Calculated properties

[r²SCAN+rVV10] Na2Ni3O6 (C2/m): volume = 10 Å³/atom
[r2SCAN meta-GGA] LaPtSn (Cmc2₁): volume = 25 Å³/atom; vs measured: LaPtSn (Pnma): volume 23.63 Å³/atom (diffraction)
[r²SCAN+rVV10] Sc₂ZrAs₂Se₂ (P2₁/m): volume = 23 Å³/atom
[r²SCAN+U] KMn₂O₄ (C2/c): volume = 12 Å³/atom
[r²SCAN+U] manaksite (KNaMnSi₄O₁₀): volume = 14 Å³/atom; vs measured: volume 13.92 Å³/atom (diffraction)
[r2SCAN meta-GGA] NaTh₂O₃F₃ (P3): volume = 14 Å³/atom
[r2SCAN meta-GGA] CoBeSi (P4/nmm), no spin: volume = 11 Å³/atom
[r2SCAN meta-GGA] YPb (Cmcm): volume = 29 Å³/atom
[r2SCAN meta-GGA] Sr₂Ti₂Sb₂OF₂ (I4/mmm): volume = 20 Å³/atom
[DFT (PBE)] LuTaC₂ (R3̄m): volume = 13 Å³/atom
[r²SCAN+rVV10] CdV₂O₆ (cadmium metavanadate) (Pm): volume = 14 Å³/atom; vs measured: CdV2O6 (C2/m): volume 12.01 Å³/atom (diffraction)
[r²SCAN+rVV10] Cs2PuO2Cl4 (C2/m): volume = 28 Å³/atom; vs measured: volume 29.50 Å³/atom (141 K, diffraction)
[DFT (PBE)] Pd₄Bi (I4/m): volume = 17 Å³/atom
[r²SCAN+U] CaUTiO₆ (P4/nmm), ISPIN = 1: volume = 14 Å³/atom
[r2SCAN meta-GGA] Mg2Au2Ga (P-3m1): volume = 19 Å³/atom
[DFT (PBE)] Cs₂HfTe₃ (C2/m), ISPIN = 1: volume = 51 Å³/atom
[r2SCAN meta-GGA] YMnNi (Cmcm): volume = 17 Å³/atom
[DFT (PBE)] MnFeCoNi (F4̄3m): volume = 12 Å³/atom
[r2SCAN meta-GGA] Li₁₀N₃Br (P6̄m2): volume = 13 Å³/atom
[HSEsol] BaSbCl (P21/m), no spin: volume = 31 Å³/atom
[r2SCAN meta-GGA] YPt₂Au (P4/mmm): volume = 18 Å³/atom
[r²SCAN+rVV10] YAgS₂ (R3̄m): volume = 21 Å³/atom
[DFT (PBE)] VIr₇ (P4/mmm): volume = 14 Å³/atom
[HSEsol] TlGa₂TeCl₅ (P1̄): volume = 33 Å³/atom